Volume: theory against experiment

### Li5Ca9(BO3)7F2 (P1)
| source | value | notes |
|---|---|---|
| r²SCAN | 11.55 Å³/atom | calculated |
| experiment | 11.63 Å³/atom | 296 K, diffraction |

### BaTeO3 (Pnma)
| source | value | notes |
|---|---|---|
| r²SCAN | 18.92 Å³/atom | calculated |
| experiment | 18.65 Å³/atom | diffraction |

### cotunnite PbCl2
| source | value | notes |
|---|---|---|
| HSE06 | 28.34 Å³/atom | calculated |
| PET-MAD-S 1.6 (machine-learned potential) | 27.41 Å³/atom | calculated |
| PBEsol | 26.06 Å³/atom | calculated |
| r²SCAN | 27.13 Å³/atom | calculated |
| PBE | 28.22 Å³/atom | calculated |
| experiment | 25.91 Å³/atom | diffraction |

### B19 WIr (Pmma)
| source | value | notes |
|---|---|---|
| PBE | 15.15 Å³/atom | calculated |
| LDA | 14.49 Å³/atom | calculated |
| PBEsol | 14.71 Å³/atom | calculated |
| vdW-DF3-opt1 | 14.86 Å³/atom | calculated |
| r²SCAN | 14.87 Å³/atom | calculated |
| experiment | 14.78 Å³/atom | diffraction |

### C15 LuIr2
| source | value | notes |
|---|---|---|
| LDA | 16.7 Å³/atom | calculated |
| HSE06 | 17.28 Å³/atom | calculated |
| r²SCAN | 17.32 Å³/atom | calculated |
| PBE | 17.68 Å³/atom | calculated |
| PBE0 | 17.29 Å³/atom | calculated |
| experiment | 17.18 Å³/atom | diffraction |

### C4H5IN4O2 (P-1)
| source | value | notes |
|---|---|---|
| r2SCAN+rVV10 | 11.45 Å³/atom | calculated |
| experiment | 12.10 Å³/atom | 150 K, diffraction |

### Rb3(CO3)F (R-3c)
| source | value | notes |
|---|---|---|
| r2SCAN+rVV10 | 18.16 Å³/atom | calculated |
| PBE | 19.99 Å³/atom | calculated |
| r²SCAN | 18.72 Å³/atom | calculated |
| experiment | 18.92 Å³/atom | diffraction |

### Sr2CaWO6 (P21/c)
| source | value | notes |
|---|---|---|
| vdW-DF3-opt2 | 13.81 Å³/atom | calculated |
| LDA | 13.22 Å³/atom | calculated |
| BLYP | 14.61 Å³/atom | calculated |
| r²SCAN | 13.86 Å³/atom | calculated |
| PBE0 | 13.83 Å³/atom | calculated |
| experiment | 13.84 Å³/atom | 293 K, diffraction |